ferroelectric orthorhombic zirconium(IV) oxide, uniaxially strained by +2.25% along [001] / PBE / unit cell dimension a: 5.304 Å / lattice parameter b: 5.066 Å / c: 5.244 Å / crystal density: 5.808 g cm⁻³ / mean nearest-neighbour (NN) spacing: 2.077 Å / shortest Zr–neighbor distance in the first coordination shell: 2.043 Å; vs measured: ZrO2 (Pca21): a = 5.26, b = 5.068, c = 5.077 Å (diffraction, on the paper's own axes); unstrained ZrO2 (phase not stated): density = 5.75 g/cm³ (ceramic, listed as bulk density)
BaSrRu2O6 (Amm2, No. 38), uniaxial [001] strain of +1%, laterally clamped / PBEsol / mean nearest-neighbour (NN) spacing: 2.114 Å / shortest Ru–neighbor distance in the first coordination shell: 1.937 Å / largest Ru–ligand distance in the first coordination shell: 2.047 Å
TiW2CN2 (Amm2, No. 38) / PET-OMat-S (machine-learned potential) / V/N: 10 Å³ per atom
MnAuSb (P4/nmm, No. 129) / LDA (remark: not the ground state) / total DOS at the Fermi energy: 0.668 states/eV per atom / spin polarization P close to the Fermi level: -31.64 % / maximum local spin moment: 2.527 μ_B; vs measured: MnAuSb (F-43m): ordered moment = 4.2 μB (for Mn)
Ir3Al (Pm-3m), on the lattice of Ir3In / LDA / density of states within about 0.2 eV of the Fermi energy: 1.171 states/eV per atom / mean Fermi velocity ⟨vF⟩: 3.021 10⁵ m/s
In3TeSeS (Cm) / HSE06 (remark: doubtful: the step to a band edge, which was taken from another method's bands, may not hold here) / computed VBM–CBM gap: 1.0 eV
hexagonal diyttrium dioxide sulfide (P-3m1, No. 164), -1% (11-20) biaxial strain / LDA / electron effective mass: 0.67 m_e
Sb2SSeTe (R3m, No. 160) / PBE+D3(BJ) (remark: without LO-TO splitting) / ω_max(Γ): 230 cm-1
Cu2GaBiSe4 (I-4) / PBE / mh* (harmonic average over directions): 0.841 m_e
GaGe2SbS5, atomically thin sheet, keeping the ScGe2SbS5 lattice / PBEsol (remark: doubtful) / CBM depth below vacuum: 5.2 eV
Sn2GeSe6, atomically thin sheet, in-plane strain: +1.5%, biaxial / PBE / mh* (harmonic average over directions): 0.328 m_e / energy relative to the unstrained structure: 4.604 meV/atom / mean in-plane stress (σxx + σyy)/2 (negative in compression): 1.123 N/m
AlB2N2P (Cm), -0.5% uniaxial strain along [001] / PBE+D3(BJ) (remark: doubtful: the result may have an error that comes from the set-up or the analysis) / largest Al–ligand distance in the first coordination shell: 1.873 Å
ZrWN2 (R-3m) / PBE / V/N: 11 Å³ per atom
SiPb (I-4m2) / SevenNet-l3i5 (machine-learned potential) / V/N: 26 Å³ per atom
Mn6SnBi (P-6m2, No. 187), -1% (11-20) biaxial strain / PET-OMat-S (machine-learned potential) / V/N: 14 Å³ per atom
HfTi2N3 (P-3m1, No. 164), uniaxially strained by -1.5% along [0001] / PBE / V/N: 10 Å³ per atom
stishovite (SiO2) (P42/mnm) / CHGNet 0.3.0 (machine-learned potential) / K0: 209 GPa; vs measured: bulk modulus = 316 GPa (stishovite (rutile structure), 298 K, adiabatic)
Li2BiNbSe6 (P4/m), at 1 GPa / PBEsol / density of states within about 0.2 eV of the Fermi energy: 0.353 states/eV per atom
TiNiGeSi (Pm, No. 6) / rSCAN / density of states within about 0.2 eV of the Fermi energy: 0.553 states/eV per atom
Ga2SeS (R3m, No. 160) / PBE+D3(BJ) (remark: doubtful) / crystal density: 4.500 g cm⁻³ / c: 23.44 Å
WMoO6 (P4/nmm, No. 129), P = 10 GPa / r2SCAN / V/N: 13 Å³ per atom
WMoIrPt (Pmm2, No. 25), uniaxially strained by -1% along [001] / PBE / computed VBM–CBM gap: 0.0 eV
Ta2IrCo5 (Amm2, No. 38) / WC / density of states within about 0.2 eV of the Fermi energy: 0.855 states/eV per atom
TaSbO5 (Cmcm, No. 63) / PBEsol / aggregate shear-wave velocity VS: 3.427 km/s / Debye temperature from elastic constants: 477.2 K
MgTiO3 (magnesium titanium trioxide) (P4mm, No. 99) / HSE06 / computed minimum direct band gap: 4.977 eV; vs measured: MgTiO3 (R-3): band gap = 3.7 eV (298 K)
SnGe4SeTe4 (Cm), +2% biaxial strain in the (010) plane / HSE06@PBE / computed minimum direct band gap: 0.797 eV
SbVS4 (P-6m2, No. 187) / r2SCAN+rVV10 / density of states within about 0.2 eV of the Fermi energy: 0.306 states/eV per atom / spin polarization P close to the Fermi level: 18.21 % / maximum local spin moment: 1.133 μ_B
In2GaAlS6 (P-6m2) / RPBE+D3 / V/N: 21 Å³ per atom
CaPbTi2O6 (Pmm2, No. 25) / optB88-vdW / computed VBM–CBM gap: 2.4 eV
WSnO4 (Pnna) / PBEsol / V/N: 14 Å³ per atom; vs measured: volume = 13.65 Å³/atom (diffraction)
2H-silver indium oxide (P63/mmc, No. 194), -1% (0001) biaxial strain / LDA / lowest zone-centre optic mode frequency (negative when imaginary): 17.28 cm-1
BaMgF2Br2 (Cm, No. 8) / GLLB-SC / computed minimum direct band gap: 7.308 eV